Simulation summary

We ran r2SCAN on Ca$_2$FeRu$_3$Si$_2$P$_2$ (Cm, #8) and found that its density of states within about 0.4 eV of the Fermi level is 0.485 states/eV per atom and its energy relative to the C2 order is -2.137 meV/atom.

When CO$_2$ (carbon dioxide) (P4$_2$/mnm, #136) (under an applied pressure of 2 GPa) is calculated with vdW-DF3-opt1, the volume is 11.8 Å³/atom. In experiments on CO2 (Pa-3) at ambient pressure, the volume is 14.82 Å³/atom (150 K, diffraction).

We ran LAK on V$_5$Ru$_4$Pt (P4/mmm, #123) and found that its density of states within about 0.2 eV of the Fermi level is 0.878 states/eV per atom, its spin polarisation near the Fermi level is 64.40 % and its largest spin moment on one atom is 1.565 μB.

We ran r2SCAN on Na$_2$LaYS$_4$ (I$\bar{4}$m2, #119) (remark: doubtful) and found that its hole mass (harmonic mean over directions) is 0.883 m_e.

When Y3C2 (R-3m) (-0.8% biaxial strain in the (11-20) plane) is calculated with r2SCAN, the volume is 21.2 Å³/atom.

When Ba2MnWO6 (I4/mmm) is calculated with PBEsol (remark: not the ground state), the largest spin moment on one atom is 4.316 μB. When Ba2MnWO6 (Fm-3m) is measured, the ordered moment is 4.5 μB (for Mn, give or take 0.1, at 2 K, by neutron diffraction, on a powder).

When L10 FeNi is calculated with PBEsol+DMFT, the largest lasting moment of a d shell in the paramagnet is 2.075 μB and the largest instantaneous moment of a d shell is 2.497 μB.

When SrCaLa$_2$CoTe$_2$O$_{12}$ (R3, #146) is calculated with r2SCAN, the formation energy is -2.41 eV/atom.

We ran PBEsol on NaSbO$_3$ (sodium antimonate) (Cmcm, #63) (uniaxially strained by -1% along [010]) and found that its computed band gap is 1.05 eV. When unstrained NaSbO3 (ilmenite, R-3) is measured, the band gap is 3.6 eV.

We ran WC on TaPt$_3$ (Pm$\bar{3}$m, #221) and found that its density of states within about 0.2 eV of the Fermi level is 1.294 states/eV per atom and its mean Fermi velocity is 2.513 10⁵ m/s.

When Hf3SnO8 (P-4m2) is calculated with HSE06, the computed smallest direct gap is 4.214 eV.

When AsS (C2/c) is calculated with evGW0@r2SCAN, the computed smallest direct gap is 2.580 eV.

When Ti6RuPd (Pm-3) is calculated with PBEsol (remark: doubtful: the cell is unstable against strain in DFT), the elastic constant C11 is 190.4 GPa, the elastic constant C12 is 141.8 GPa and the elastic constant C44 is -250.8 GPa.

We ran PBEsol on Cd$_2$SbCl (R3m, #160) (in the Cd$_2$AsCl lattice) (remark: without LO-TO splitting) and found that its highest zone-center phonon is 215 cm-1.

We ran BEEF-vdW on LuGaO$_3$ (Pm$\bar{3}$m, #221) and found that its volume is 11.3 Å³/atom.

We ran PBEsol+DMFT on CaRuC (P4/nmm, #129) and found that its computed band gap is 0.00 eV.